Within r2SCAN, a Sr atom occupying a K lattice site in Pd2KO3 (R-3m, #166) (substituted fraction x = 1/8) is found to have a length of lattice vector a of 6.149 Å, a lattice constant c of 18.13 Å, a mean dopant–neighbour distance over the 6 closest atoms of 2.567 Å and a relative change in volume per atom of -0.647 %.
Within PBE+D3(BJ), a Se atom occupying a S lattice site (3-fold site) in Sb2S3 (R-3m, #166) (substituted fraction x = 1/21) is found to have a length of lattice vector a of 3.886 Å, a lattice constant c of 27.26 Å, a mean dopant–neighbour distance over the 3 closest atoms of 2.786 Å and a relative change in volume per atom of 0.587 %.
Within PBEsol, VNb3C2N2 (P3m1, #156) is found to have a length of lattice vector a of 2.937 Å and a lattice constant c of 11.17 Å.
Within PBE+D3(BJ), a Sb atom occupying a S lattice site (next to 3 Ta) in WTaS2Se2 (P3m1, #156) (substituted fraction x = 1/8) is found to have a length of lattice vector a of 3.268 Å, a lattice constant c of 12.74 Å, a mean dopant–neighbour distance over the 3 closest atoms of 2.871 Å and a relative change in volume per atom of 1.513 %.
Within PBE, W substituting for Zr in ZrN (I4/mmm) (under -0.75% of biaxial strain in the (001) plane, 1 in 16) is found to have a length of lattice vector a of 3.224 Å, a lattice constant c of 4.583 Å, a mean dopant–neighbour distance over the 6 closest atoms of 2.274 Å and a relative change in volume per atom of -0.631 %.
MgGeO3 ilmenite was studied in PBE, where its length of lattice vector a equals 5.010 Å, its lattice constant c equals 13.91 Å, its density ρ equals 4.777 g/cm³, its nearest-neighbor distance averaged over all atoms equals 1.920 Å and its mean Ge–neighbor distance (6 nearest neighbors) equals 1.935 Å. Experiment gives it a = 4.937, c = 13.741 Å (298 K, X-ray powder diffraction) and a density of 4.97 g/cm³ (ilmenite).
Within PBE, SnPbTe2 (P-1, #2) is found to have a length of lattice vector a of 4.588 Å, a unit-cell edge length b of 7.947 Å and a lattice constant c of 7.956 Å.
Within r2SCAN, PtAs2 (Pa-3, #205) is found to have a length of lattice vector a of 6.008 Å. When it is measured, a = 5.97 Å (cP12).